DFT results

Formula; Symmetry; System; Method; Remark; Result; measured
β-SrSi2; -; +1.2% [001] uniaxial strain; DFT (r2SCAN); -; mean atomic volume 22.9 Å³ per atom; unstrained SrSi2 (I41/amd): volume 22.63 Å³/atom (diffraction)
Zr2CIn MAX phase; -; -; DFT-PBEsol; -; mean atomic volume 18.0 Å³ per atom; -
LaAu2Si2; I4/mmm; (001) plane strained biaxially by -1.5%, remaining dimensions unchanged; DFT (r2SCAN); -; computed VBM–CBM gap 0.00 eV; -
Ti2S3Se; -; sheet; r²SCAN+SOC; -; E_vac − E_CBM 5.67 eV; -
NaBiRu2O6; R3; -; MACE-MPA-0 (machine-learned potential); -; mean atomic volume 12.1 Å³ per atom; -
CoPtAl2; P2/m; +0.75% shear strain between [100] and [010]; DFT-PBEsol; -; "average distance from each atom to its closest neighbor 2.505 Å; distance from aluminum to the closest atom in its first coordination shell 2.480 Å; d_max from Al to its first coordination shell 3.046 Å"; -
MnS; R-3m; (0001) plane strained biaxially by +3.6%, remaining dimensions unchanged; DFT (LDA); -; "highest spin moment of any atom 4.051 μB; orientationally averaged effective hole mass (harmonic average) 0.291 m0"; unstrained MnS (α, Fm-3m): ordered moment 5 μB (for Mn, low temperature, neutron diffraction)
vacancy-ordered double perovskite Rb2TeCl6; -; -; PET-MAD-S 1.6 (machine-learned potential); -; mean atomic volume 30.4 Å³ per atom; volume 29.66 Å³/atom (diffraction)
Bi2FeAlO6; R3; +4.5% shear strain between [1-100] and [0001]; hybrid DFT (HSE06); doubtful: the step to a band edge, which was taken from another method's bands, may not hold here; computed VBM–CBM gap 3.18 eV; -
akimotoite (MgSiO3); -; (0001)-plane biaxial strain: +3%; PET-OMat-S (machine-learned potential); -; mean atomic volume 9.5 Å³ per atom; unstrained MgSiO3 (R-3): volume 8.75 Å³/atom (diffraction)
RuFe; Cm; +0.5% biaxial strain in the (001) plane; DFT-PBEsol; doubtful; mean atomic volume 11.8 Å³ per atom; -
HfZr3O8; C2/m; at 8 GPa; PET-MAD-S 1.6 (machine-learned potential); -; mean atomic volume 10.6 Å³ per atom; -
Sr3Zr2RuO9; P4/mmm; -; MACE-MPA-0 (machine-learned potential); -; "arithmetic mean of the Voigt and Reuss shear moduli 78.55 GPa; E_Hill 201.4 GPa; elastic stiffness coefficient c11 289.2 GPa; elastic stiffness coefficient c12 83.77 GPa; elastic stiffness coefficient c13 83.57 GPa; elastic stiffness coefficient c33 306.6 GPa"; -
Ti3Nb2C2N3; Imm2; (001)-plane biaxial strain: -0.75%; DFT-PBEsol; -; "D(E) averaged from about 0.2 eV below to about 0.2 eV above EF 0.386 states/eV per atom; ΔE vs. the undeformed cell 2.228 meV atom⁻¹; average of the two in-plane principal stresses (tension taken as positive) -4.602 GPa"; -
TaVSe5; I4mm; -; PBEsol+U; -; computed VBM–CBM gap 0.00 eV; -
MgMnSe2; P-4m2; -; PET-OMat-S (machine-learned potential); -; enthalpy of formation -0.83 eV atom⁻¹; -